According to HSEsol, a nanosheet of SnTiHf$_2$S$_8$ (uniaxial strain of +1.5% in the sheet plane, transverse to the shortest primitive vector, no Poisson relaxation) has a calculated smallest direct gap of 1.764 eV.

According to optB86b-vdW, a nanosheet of Hf$_2$ZrS$_6$ has a calculated smallest direct gap of 1.228 eV.

In the lab, Al0.5In0.5N (alloy, wurtzite, P63mc) shows an optical gap of 2.56 eV (film, sputtered on sapphire, degenerate n-type 10^20-10^21 cm-3, Burstein-Moss shifted). At the PBE level, InAlN2 (space group P4/mmm) (on the lattice of GaAlN2) shows a calculated smallest direct gap of 3.838 eV.

Measurements on HfS3 (monoclinic ZrSe3-type, P21/m) find a smallest direct gap of 2.3 eV (nanostructure, UV-vis-NIR absorption). According to r2SCAN+rVV10, HfS$_3$ (space group P2$_1$/m) has a calculated smallest direct gap of 1.499 eV.